Computed values

OFR2 predicts that CaGa2P2O7 (R32) has a volume of 14.6 Å³ per atom. PBEsol predicts that CuTlGeS4 (I-4) (in the CuInGeS4 lattice) (remark: doubtful) has a mean electronic relative permittivity of 10.62 and a long-wavelength refractive index (mean over directions) of 3.259. PBEsol gives CuPbAsO4 (P-1) (+0.75% biaxial strain in the (001) plane) (remark: without LO-TO splitting) a highest zone-center phonon of 784 cm⁻¹. rVV10 predicts that HfZrSe3Te (P3m1) ([1-100] axis strained uniaxially by -0.75%) has a volume of 27.1 Å³ per atom. LDA predicts that NbRuRhPt (Pmmm) (on the lattice of MoRuRhPt) has a density of states within about 0.2 eV of the Fermi level of 0.526 states/eV per atom and a mean Fermi velocity of 5.337 10⁵ m/s. HSE06 gives TeSeO6 (R-3) (-1.2% uniaxial strain along [0001]) a calculated band gap of 2.67 eV. PBEsol gives Sn6STe5 (P-3m1) (biaxially strained by -3% in the (10-10) plane) an energy relative to the unstrained cell of 12.15 meV/atom and a mean in-plane stress, positive in tension of -2.069 GPa. HSE06 gives NbTaC (P21/m) a calculated band gap of 0.00 eV. r²SCAN+rVV10 gives SrCuCrAs2 (F222) a magnetic moment of 0.60 μB per atom. GW (G0W0 from PBEsol) predicts that ordered ZnS0.6Se0.4 (R3m) has a calculated band gap of 2.55 eV. PBEsol predicts that SrCO3 (R3m) ([1-100] axis strained uniaxially by +2%) has a lowest optical phonon at the zone centre (negative if imaginary) of 113.1 cm⁻¹, a mean electronic relative permittivity of 2.901 and a long-wavelength refractive index (mean over directions) of 1.703. As measured, unstrained SrCO3 (aragonite type, Pnma) has a refractive index of 1.62 (average over the principal directions). MACE-MPA-0 (machine-learned potential) predicts that Ca2Au4ZnGaIn2 (C222) (remark: without LO-TO splitting) has a highest zone-center phonon of 165 cm⁻¹. PBEsol gives Ni5Al3 (Cmmm) a density of states within about 0.2 eV of the Fermi level of 0.485 states/eV per atom, a shear modulus (Hill average) of 82.99 GPa, a Young's modulus (Hill average) of 216.6 GPa, a Poisson's ratio (Hill average) of 0.305, a longitudinal speed of sound in a polycrystal of 6.559 km/s and a transverse speed of sound in a polycrystal of 3.477 km/s. As measured, it has a Young's modulus of 196 GPa. HSE06 gives In4GaN5 (C2/m) a calculated band gap of 1.24 eV. Experimentally, Ga0.2In0.8N (alloy, P63mc) has a band gap of 0.98 eV (film, 10 K, photoluminescence). HSE06 gives Sc2AsN (P4/mmm) a density of states within about 0.2 eV of the Fermi level of 0.040 states/eV per atom. PET-OMAD-S (machine-learned potential) gives ordered AlP0.8As0.2 (I-4m2) a volume of 20.9 Å³ per atom. r²SCAN-L gives BaCaAgAu2 (I-4m2) a density of states within about 0.2 eV of the Fermi level of 0.466 states/eV per atom. HSE06 predicts that CaZn4Se4Te (Imm2) (+1.5% shear strain between [100] and [010]) has a calculated smallest direct gap of 2.028 eV. PBEsol+D3(BJ) gives SiSe2 (C222) a volume of 22.7 Å³ per atom. Experiment gives SiSe2 (Ibam) a volume of 28.25 Å³/atom (diffraction). HSE06 predicts that D022-MgAl3 (I4/mmm) has a density of states within about 0.2 eV of the Fermi level of 0.323 states/eV per atom and a mean Fermi velocity of 13.79 10⁵ m/s. MS2 gives LiTlC (F-43m) a volume of 14.1 Å³ per atom. r2SCAN predicts that YRu (P63/mmc) has a volume of 23.0 Å³ per atom. LDA predicts that LaGaTe2 (Pmc21) has a volume of 27.6 Å³ per atom. r2SCAN gives RuGe2 (C2/m) ([100] axis strained uniaxially by -0.5%) a volume of 15.5 Å³ per atom. rev-vdW-DF2 gives Ta3Mo2WB6 (C2) a density of states within about 0.4 eV of the Fermi level of 0.350 states/eV per atom. PBEsol gives Hf2ZrTiN4 (Cmmm) (remark: without LO-TO splitting) a highest zone-center phonon of 579 cm⁻¹. PET-OMat-S (machine-learned potential) predicts that SnZn3Se4 (R3m) has an elastic constant C11 of 46.58 GPa, an elastic constant C12 of 56.86 GPa, an elastic constant C13 of 25.63 GPa, an elastic constant C33 of 78.91 GPa and an elastic constant C44 of -121.2 GPa. r2SCAN gives NiP2 (Pnnm) a density of 4.883 g/cm³, a mean distance to the nearest neighbour of 2.201 Å, a lattice constant a of 4.364 Å, a lattice constant b of 5.444 Å, a lattice constant c of 3.454 Å and a mean distance from the P site to its 4 nearest neighbours of 2.239 Å. In the lab, NiP2 (phase not stated) shows a density of 4.7 g/cm³ (synthesised at 65 kbar). HSE06 predicts that Cs2Sn2PSb (P3m1) has a calculated smallest direct gap of 0.731 eV. r2SCAN predicts that ZnBAlS4 (I-4) has a lowest optical phonon at the zone centre (negative if imaginary) of 125.5 cm⁻¹, a mean lattice thermal conductivity at 300 K of 14.38 W/(m K), a lattice thermal conductivity across the c axis at 300 K of 13.08 W/(m K), a lattice thermal conductivity along the c axis at 300 K of 16.99 W/(m K) and a mean lattice thermal conductivity at 300 K with a single isotope of each element of 14.75 W/(m K). PBEsol predicts that RbPtO6I (P312) has a lowest optical phonon at the zone centre (negative if imaginary) of 67.15 cm⁻¹, a mean electronic relative permittivity of 4.166, a long-wavelength refractive index (mean over directions) of 2.041 and a birefringence (extraordinary less ordinary index) of -0.628. vdW-DF-cx gives MoSi2-type Zr2Pd a calculated band gap of 0.00 eV.